Simulation summary

Crystal, Space group, Case, measured, Theory, Remark, Highest-frequency Γ mode without LO–TO splitting [cm^-1]
rhombohedral BiCrO3, R32, [0001] axis strained uniaxially by -1%, -, DFT (PBEsol), without LO-TO splitting, 602
Al4PAs3, Cm, -, -, SevenNet-l3i5 (machine-learned potential), without LO-TO splitting, 392
trigonal CdMgO3Zn, P3m1, -, -, MACE-MPA-0 (machine-learned potential), without LO-TO splitting, 517
wurtzite AsGa, -, [0001] axis strained uniaxially by +2.4%, "AsGa (P63mc): highest zone-centre phonon = 267 cm⁻¹ (nanostructure, Raman scattering at room temperature)", MS2, without LO-TO splitting, 272
GeI2, -, sheet, -, DFT (PBE), without LO-TO splitting, 181
tetragonal Ga2LaO6Sc, I-42m, -, -, SevenNet-l3i5 (machine-learned potential), without LO-TO splitting, 717
InGa2AlO6, Cm, -, -, DFT (PBE), without LO-TO splitting, 715
orthorhombic AlGaInSb3, Imm2, shear strain of +1.5% between the [010] and [100] directions, -, DFT (PBEsol), without LO-TO splitting, 316
rhombohedral O6Pb2SnTi, R3m, -, -, DFT (PBEsol), without LO-TO splitting, 774
TiGa, P4/nmm, -, -, DFT-LDA, without LO-TO splitting, 240
orthorhombic Ge3Si2Sn, Imm2, [010] axis strained uniaxially by -3%, -, GFN1-xTB (tight binding), without LO-TO splitting, 365
tetragonal ordered Cd0.5Zn0.5Te, P-4m2, [001] axis strained uniaxially by +0.8%, -, DFT (PBE), without LO-TO splitting, 161